Computed values

Within r2SCAN, Mg8PdPt2 (space group Immm) is found to have a V/N of 18.2 Å^3/atom.
Within r2SCAN, ScHf$_2$Zr (space group Imm2) is found to have a lightness (L*) of 80, an a* value of -4, a b* coordinate in CIELAB colour space of 2 and a C* (CIELAB color) of 4.
Within r2SCAN+rVV10, C$_{27}$H$_{33}$N$_3$O$_5$ (space group P1) is found to have a density of states effective mass for electrons of 5.6 m₀, an effective conduction band density of states (300 K) of 3.3e+20 cm^-3, an energy difference between the first and second conduction bands of 0.34 eV, an effective mass of holes of 41 m₀, a hole density-of-states effective mass of 16 m₀ and an effective density of states at the valence band edge at 300 K of 1.6e+21 cm^-3.
Rb$_2$AmP$_4$O$_{12}$ (space group I$\bar{4}$) was studied in r2SCAN, where its average Bader volume of Rb equals 24.9 Å3, its average Bader volume of Am equals 21.0 Å3, its average Bader volume of P equals 3.0 Å3 and its average Bader volume of O equals 16.5 Å3.
La3GeTe2 (space group Immm) was studied in r2SCAN+rVV10, where its elastic shear modulus equals 33.6 GPa, its Young's modulus of elasticity equals 84.8 GPa, its Poisson's ratio equals 0.26, its crystal density equals 6.27 g/cm³, its hydrostatic bulk modulus equals 59.5 GPa and its A^U equals 1.8.
ScZrSi (space group P4/nmm) was studied in r2SCAN, where its minimum Sc–Si interatomic distance equals 2.81 Å and its distance between nearest zirconium atoms equals 2.87 Å.
Rb$_2$KLuCl$_6$ (space group Fm$\bar{3}$m) was studied in HSE06, where its calculated smallest direct band-gap energy E$_g$,dir equals 6.23 eV and its calculated SOC-corrected band gap equals 6.21 eV.
Tin-119 Mössbauer spectra of Zr$_4$Ti$_2$Sn$_3$C$_3$ (space group C2/c) was studied in r2SCAN, where its mean isomer shift δ with respect to CaSnO$_3$ or SnO$_2$ equals 2.06 mm/s.
Within r2SCAN, ScNbCu (space group P4/nmm) is found to have a resistivity–mean free path product along the worst axis of 22.2 ×10⁻¹⁶ Ω m².
TbIrSi$_3$ (space group I4mm) was studied in r2SCAN, where its compression modulus equals 140 GPa.
Within r2SCAN+U, Ba$_2$Ti$_2$O$_5$ (space group Pmmm) is found to have an average Bader volume of Ba of 21.7 Å3, an average Bader volume of Ti of 11.0 Å3 and an average Bader volume of O of 12.8 Å3.
Within r2SCAN+rVV10, Ca2SnGeTe4 (space group P2/m) is found to have an effective mass of electrons of 0.34 m₀.
Nb$_4$ZnC$_2$Sb (space group P$\bar{6}$m2) was studied in r2SCAN, where its occupation n_4d per Nb atom equals 4.2, its occupied Nb 4d band center relative to the Fermi level equals -3.10 eV, its occupation n_3d per Zn atom equals 9.9, its occupied Zn 3d band center relative to the Fermi level equals -6.93 eV, its occupation n_2p per C atom equals 3.2 and its occupied C 2p band center relative to the Fermi level equals -4.57 eV.
When LiNb0.25Ta0.75O3 (alloy, R3c) is measured, the band gap is 4.18 eV (diffuse reflectance). Li4Ta3NbO12 (space group R3) was studied in HSE06, where its calculated SOC-corrected band gap equals 5.13 eV.
ordered NiTe$_{1.5}$Se$_{0.5}$ (space group C2/m) was studied in r2SCAN+rVV10, where its small-sphere absorption in water over the 400–700 nm range equals 21 μm²/μm³ and its small-sphere absorption in water over the 700–1350 nm range equals 4.0 μm²/μm³.
Within r2SCAN+rVV10, BaBi$_2$Te$_4$ (space group Cmcm) is found to have a heat of formation of -0.74 eV atom⁻¹.
Ce8VS17 (space group C2/m) was studied in r2SCAN, where its density of states effective mass for electrons equals 13 m₀, its effective conduction band density of states (300 K) equals 1.1e+21 cm^-3, its spacing of the two lowest conduction bands in the spin channel of the CBM equals 0.00 eV, its spin splitting between the conduction band edges equals 0.23 eV, its effective mass of holes equals 10 m₀ and its hole density-of-states effective mass equals 5.0 m₀.
GdPSeS3 (space group P-1) was studied in r2SCAN+rVV10, where its effective mass of electrons equals 1.20 m₀.
Within r2SCAN, WPd$_3$Cu$_2$ (space group P4/mmm) is found to have a density of states at the Fermi energy including spin-orbit interaction of 0.55 per eV per atom.
PuCm$_2$O$_6$ (space group P$\bar{3}$m1) was studied in r2SCAN+U, where its lightness (L*) equals 53, its a* value equals 1, its b* coordinate in CIELAB colour space equals 7 and its C* (CIELAB color) equals 8.
Within r2SCAN+rVV10, NaPb$_2$AcS$_4$ (space group I4/mmm) is found to have a density of states effective mass for electrons of 0.40 m₀, an effective conduction band density of states (300 K) of 6.3e+18 cm^-3, an energy difference between the first and second conduction bands of 0.31 eV, an effective mass of holes of 0.18 m₀, a hole density-of-states effective mass of 0.27 m₀ and an effective density of states at the valence band edge at 300 K of 3.6e+18 cm^-3.
Within r2SCAN+rVV10 shifted to the HSE06 gap, PbGa$_2$NpCl$_8$ (space group P2/m) is found to have a calculated onset–gap separation (E$_{onset}$ − E$_{gap}$) of 0.01 eV, a direct absorption edge (α = 10 μm⁻¹) of 4.59 eV, a linear absorption coefficient (direct transitions, 589 nm) of 3.8 per μm and a η$_{max}$ of an ideal 0.5 μm thick solar cell (direct transitions only) of 20.3 %.
Within r2SCAN, YPdGe$_3$ (space group Cmmm) is found to have an avg. Bader charge (Y) of 1.73 e, an avg. Bader charge (Pd) of -0.95 e and an avg. Bader charge (Ge) of -0.26 e.
Pb3TeO4I2 (space group Amm2) was studied in r2SCAN + spin-orbit coupling, where its magnitude of the valence-band spin splitting equals 3 meV, its conduction-band spin splitting equals 150 meV and its CB spin-splitting coefficient α equals 1.4 eV Å.
YPdZnGe$_2$ (space group I$\bar{4}$m2) was studied in r2SCAN, where its compression modulus equals 109 GPa.
Within r2SCAN, Sc$_6$Sn$_2$O (space group P$\bar{3}$m1) is found to have a N_3d(E$_F$) of Sc in states/(eV·Sc atom) of 0.74, a N_5s(E$_F$) of Sn in states/(eV·Sn atom) of 0.004, a N_5p(E$_F$) of Sn in states/(eV·Sn atom) of 0.084 and a N_2p(E$_F$) of O in states/(eV·O atom) of 0.027.
Within r2SCAN, MgAl10O16 (space group R3m) is found to have an effective mass of electrons of 0.41 m₀.
Within r2SCAN+rVV10, TlICl$_4$ (space group Fddd) is found to have an average Bader volume of Tl of 32.1 Å3, an average Bader volume of I of 25.8 Å3 and an average Bader volume of Cl of 31.0 Å3.
Y6Ru5Pt (space group Immm) was studied in r2SCAN, where its N(E$_F$) equals 0.50 per eV per atom.
Within r2SCAN, CoIr6Ga5 (space group Immm) is found to have a N(E$_F$) of 0.15 per eV per atom.
Na5LuW4O16 (space group I41/a) was studied in r2SCAN, where its minimum W–O interatomic distance equals 1.76 Å, its minimum Na–O interatomic distance equals 2.29 Å and its minimum Lu–O interatomic distance equals 2.32 Å.
CaIrGa3 (space group I4mm) was studied in r2SCAN, where its elastic shear modulus equals 26.3 GPa, its Young's modulus of elasticity equals 71.3 GPa, its Poisson's ratio equals 0.35, its crystal density equals 7.63 g/cm³, its hydrostatic bulk modulus equals 78.1 GPa and its A^U equals 0.29.